First-principles data

K3Ag3BiP in R3m by GGA-PBEsol (remark: doubtful) -> static dielectric constant 14.2
InGaPBi in P3m1 by GGA-PBEsol -> bulk modulus 52 GPa
palladium selenite in P21/m, under biaxial strain of -2.4% in the (001) plane by r2SCAN+rVV10 -> lattice constant a 3.783 Å, lattice constant b 6.213 Å, lattice constant c 6.350 Å, density 5.259 g/cm³, mean distance to the nearest neighbour 1.781 Å, shortest distance from Pd to its first shell of neighbours 2.007 Å [expt.: PdSeO3 (P21/m): a = 3.888, b = 6.417, c = 6.105 Å (single crystal, 193 K, single-crystal X-ray diffraction, on the paper's own axes)]
cubic boron phosphide by vdW-DF3-opt2 -> computed band gap 1.25 eV [expt.: band gap = 2.0 eV (zinc blende)]
AgTlTe in Cmcm by MACE-MPA-0 (machine-learned potential) (remark: doubtful: it relaxed to a cell whose proportions differ from the given one's by over 8%) -> volume 29.9 Å³ per atom [expt.: AgTlTe (Pnma): volume = 27.63 Å³/atom (diffraction)]
YTeBr in Pmmn by HSE06+D3 -> longest distance from Y to its first shell of neighbours 3.074 Å
HfMo2C3 in P-3m1 by AM05 -> formation energy -0.30 eV per atom
Sn2Si7C in R3m, under biaxial strain of +1.5% in the (0001) plane by DFT-LDA -> volume 20.3 Å³ per atom
BaAg2GaGe in I4mm by DFT-LDA (remark: without LO-TO splitting) -> highest zone-center phonon frequency 201 cm⁻¹
PtAl5 in P-3m1, in the NiAl5 lattice by HSE06 hybrid DFT -> density of states within about 0.2 eV of the Fermi level 0.270 states/eV per atom
Sr2CaCu in P4mm by r2SCAN meta-GGA (remark: doubtful) -> density of states within about 0.2 eV of the Fermi level 0.928 states/eV per atom, mean Fermi velocity 3.303 10⁵ m/s
CsKNaLuF6 in I-4 by HISS+SOC -> mean electron effective mass 0.51 electron masses
MgCd2Hg2Se5 in Imm2 by TASK -> computed smallest direct gap 1.131 eV
Cs2NaLuI6 in Fm-3m by GGA-PBEsol (remark: doubtful) -> hole mass (harmonic mean over directions) 0.928 m_e
PbZn5S4Te2 in Cm by HSE06 hybrid DFT (remark: without LO-TO splitting) -> highest zone-center phonon frequency 322 cm⁻¹
MgNi2In in P63/mmc by GGA-PBEsol -> bulk modulus 115 GPa